DFT results

We ran MACE-MPA-0 (machine-learned potential) on trigonal Cd1 Hg1 S1 Se1 [P3m1, #156] and found that its atomic volume is 28.6 Å³ per atom.
We ran PBEsol on monoclinic Ga1 In3 Se2 Te2 [C2, #5] (-0.8% uniaxial deformation along [001]) and found that its atomic volume is 27.7 Å³ per atom.
We ran LDA on In2Al5 [C2/m] and found that its atomic volume is 18.8 Å³ per atom.
We ran PBE+D3(BJ) on monoclinic tungsten molybdenum sulfide (WMoS₄) [Pm, #6] ((001)-plane biaxial strain: +2.4%) and found that its atomic volume is 18.0 Å³ per atom.
When VCr7N8 [P3m1] is calculated with PBEsol, the atomic volume is 7.9 Å³ per atom.
When wurtzite SiGe [P6₃mc, #186] is calculated with PBE, the atomic volume is 22.1 Å³ per atom.
When In2B3As5 [Fmm2] (at 0.5 GPa) is calculated with rev-vdW-DF2, the atomic volume is 19.1 Å³ per atom.
We ran SevenNet-l3i5 (machine-learned potential) on orthorhombic hafnium zirconium titanium nitride (HfZrTi₂N₄) [Pmmm, #47] ((010)-plane biaxial strain: +1.6%) and found that its atomic volume is 11.2 Å³ per atom.
We ran MACE-MPA-0 (machine-learned potential) on orthorhombic niobium tungsten molybdenum germanide (NbWMo₂Ge₈) [Pmmm, #47] (-1% uniaxial deformation along [100]) and found that its atomic volume is 15.7 Å³ per atom.
When tetragonal copper indium gallium selenide (Cu₃In₂GaSe₆) [P4̄m2, #115] is calculated with revPBE+D3(BJ), the atomic volume is 23.3 Å³ per atom.
We ran SevenNet-0 (machine-learned potential) on half-Heusler ScNiBi ((001)-plane biaxial strain: -2.4%) and found that its atomic volume is 19.9 Å³ per atom.
We ran PET-OMat-S (machine-learned potential) on monoclinic HfTiO₄ (hafnium titanate) [P2₁, #4] and found that its atomic volume is 10.8 Å³ per atom.
We ran PET-OMat-S (machine-learned potential) on Fe5Co2Ni3 [P2/m] (-2% uniaxial strain along [010]) and found that its atomic volume is 11.1 Å³ per atom.
We ran r2SCAN on tetragonal Ga3 P2 Sb1 [I4̄m2, #119] and found that its atomic volume is 23.1 Å³ per atom.
We ran SCAN on anatase hafnium oxide and found that its atomic volume is 13.7 Å³ per atom. In experiments on HfO2 (P21/c), the volume is 11.53 Å³/atom (diffraction).
When hexagonal copper silicide (CuSi₃) [P6̄m2, #187] is calculated with PBEsol, the atomic volume is 13.2 Å³ per atom.